First-principles data

Within DFT (r2SCAN), Al3CoNb2 (#65) (remark: doubtful) is found to have a cell volume per atom of 15.3 Å3/atom.

Within MACE-MPA-0 (machine-learned potential), Zr2SrBaO6 (#38) is found to have a cell volume per atom of 15.1 Å3/atom.

BiO2 (dibismuth tetroxide) (#141) was studied in TPSS, where its cell volume per atom equals 17.9 Å3/atom. Experimentally, BiO2 (P21/m) has a volume of 23.80 Å³/atom (298 K, diffraction).

YAuO2 (P63/mmc) (-0.5% biaxial strain in the (0001) plane) was studied in DFT (PBEsol), where its cell volume per atom equals 16.1 Å3/atom.